{"formula": "RhCoCl6", "sg": "#148", "case": "external pressure of 3 GPa", "xc": "DFT-r2SCAN", "computed band gap Eg [eV]": 0.00}
{"formula": "InAg2SeS2", "sg": "#9", "xc": "DFT-HSE06", "density of states N(E) averaged over approximately EF ± 0.4 eV [states/eV per atom]": 0.390}
{"formula": "CsCl-type AuTi", "case": "external pressure of 2.5 GPa", "xc": "r²SCAN+SOC", "remark": "doubtful", "total magnetic moment per atom [μB/atom]": 0.54}
{"formula": "TaAs", "sg": "#109", "case": "-2% uniaxial strain parallel to [100]", "xc": "r²SCAN+D3(BJ)-ATM", "elastic strain energy [meV/atom]": 4.397, "uniaxial stress (tension positive) [GPa]": -4.414}
{"formula": "Pt5Cr", "sg": "#65", "xc": "r²SCAN+rVV10", "density of states N(E) averaged over approximately EF ± 0.2 eV [states/eV per atom]": 1.219, "DOS spin polarization near EF [%]": 37.73, "maximum local spin moment [Bohr magnetons]": 3.051}
{"formula": "CuPd2Zr", "sg": "#139", "xc": "DFT (LDA)", "density of states N(E) averaged over approximately EF ± 0.2 eV [states/eV per atom]": 0.394, "average vF [10⁵ m/s]": 5.142}
{"formula": "Y2Ge3Si2", "sg": "C2/m", "xc": "r²SCAN+rVV10", "density of states N(E) averaged over approximately EF ± 0.2 eV [states/eV per atom]": 0.253}
{"formula": "SeO2", "sg": "#136", "experiment": "SeO2 (P42/mbc): volume 14.65 Å³/atom (173 K, diffraction)", "xc": "rev-vdW-DF2", "mean atomic volume [Å3/atom]": 12.0}
{"formula": "VTiW2O8", "sg": "#65", "xc": "PET-OMat-S (machine-learned potential)", "remark": "not the ground state; doubtful: it relaxed to a cell whose proportions differ from the given one's by over 8%; without LO-TO splitting", "top zone-centre optical mode [cm-1]": 861}
{"formula": "MnCu2SeO6", "sg": "R3", "case": "on the lattice of MnCu2TeO6", "xc": "AM05", "maximum local spin moment [Bohr magnetons]": 2.174}
{"formula": "Sr2Co2CuO5", "sg": "Amm2", "case": "on the lattice of Ca2Co2CuO5", "xc": "DFT-PBEsol", "computed band gap Eg [eV]": 0.00}
{"formula": "Au6PdTi", "sg": "#12", "case": "+2% uniaxial strain parallel to [100]", "xc": "DFT-r2SCAN", "cell parameter a [Å]": 9.170, "b lattice parameter [Å]": 4.036, "lattice parameter c [Å]": 8.295, "mass per unit volume [g/cm3]": 16.35, "average nearest-neighbour interatomic distance [Å]": 2.842, "shortest Ti nearest-neighbour distance [Å]": 2.846}
{"formula": "Pd2USi2", "sg": "#139", "case": "+1.2% equibiaxial strain in (001)", "xc": "DFT-HSE06", "density of states N(E) averaged over approximately EF ± 0.4 eV [states/eV per atom]": 0.581}
{"formula": "PbZr5Se8", "sg": "#12", "xc": "DFT-HSE06", "remark": "doubtful: it includes the strain energy of another functional's geometry", "E_form [eV/atom]": -1.25}
{"formula": "Bi3Ca8PO2", "sg": "#38", "xc": "SG4", "computed band gap Eg [eV]": 0.90}
{"formula": "RuSr2O4", "sg": "#139", "case": "external pressure of 15 GPa", "experiment": "RuSr2O4 (I4/mmm) at ambient pressure: volume 13.60 Å³/atom (diffraction)", "xc": "DFT-PBEsol", "mean atomic volume [Å3/atom]": 12.3}
{"formula": "Au3Pd4Cr", "sg": "#139", "case": "FM ordering", "xc": "r²SCAN-L", "computed band gap Eg [eV]": 0.00}
{"formula": "Mg3Hg3SSe5", "sg": "#156", "xc": "DFT-PBEsol", "lowest optical-branch frequency at the BZ center (negative for an imaginary mode) [cm-1]": 17.99}
{"formula": "GaIn4AsSb4", "sg": "R3m", "xc": "PET-OMAD-S (machine-learned potential)", "mean atomic volume [Å3/atom]": 32.3}
{"formula": "Re2MnO8", "sg": "#164", "case": "+0.5% equibiaxial strain in (0001)", "xc": "DFT-PBEsol", "remark": "not the ground state", "total magnetic moment per atom [μB/atom]": 0.45}
{"formula": "La6Ca3BC2Ge3", "sg": "#12", "xc": "MS1", "density of states N(E) averaged over approximately EF ± 0.4 eV [states/eV per atom]": 0.419}
{"formula": "GeBi2Se2Te2", "sg": "#166", "case": "external pressure of 4 GPa", "xc": "DFT-PBEsol", "density of states N(E) averaged over approximately EF ± 0.2 eV [states/eV per atom]": 0.403}
{"formula": "Rb4Te3Se", "sg": "#6", "xc": "Hartree-Fock", "lowest photon energy hν with α ≥ 10 μm⁻¹ [eV]": 7.886, "R at 589 nm [%]": 7.390, "refractive index at 589 nm": 1.747, "optical constant k at λ = 589 nm": 0.000, "refractive index at 193 nm": 2.007, "optical constant k at λ = 193 nm": 0.000}
{"formula": "MnPt2Al", "sg": "Cmmm", "xc": "DFT-PBEsol", "remark": "not the ground state", "lowest optical-branch frequency at the BZ center (negative for an imaginary mode) [cm-1]": 32.09}
{"formula": "PdNi5Fe", "sg": "#44", "xc": "DFT-r2SCAN", "total magnetic moment per atom [μB/atom]": 0.98}
{"formula": "Mo3VSe5Te3", "sg": "#156", "xc": "PBEsol+DMFT", "maximum dynamically screened moment of a d shell in the paramagnetic state [Bohr magnetons]": 1.041, "highest instantaneous on-site magnetic moment of the d electrons [Bohr magnetons]": 2.144, "quasiparticle mass enhancement factor m*/mb": 1.708}
{"formula": "ZnNaAsO4", "sg": "#82", "xc": "HSEsol", "mean atomic volume [Å3/atom]": 14.4}
{"formula": "HfSnS3Se", "sg": "Pm", "xc": "SevenNet-0+D3(BJ) (machine-learned potential)", "E_form [eV/atom]": -1.05}
{"formula": "Zn3STe2", "sg": "#156", "case": "uniaxial [1-100] strain of +1%, laterally clamped", "xc": "DFT-PBEsol", "remark": "doubtful: the gap is so narrow that the bands may be inverted", "electron band mass [mₑ]": 0.11}
{"formula": "C12H6N2O2S", "sg": "#14", "xc": "r²SCAN+D4", "remark": "doubtful: the result may have an error that comes from the set-up or the analysis", "harmonic mean of the directional hole effective masses [mₑ]": 3.271}
{"formula": "BiIrTi6", "sg": "#200", "xc": "MGGAC", "density of states N(E) averaged over approximately EF ± 0.2 eV [states/eV per atom]": 0.952}
{"formula": "Sr2OTe", "sg": "P4/nmm", "xc": "OFR2", "computed band gap Eg [eV]": 2.08}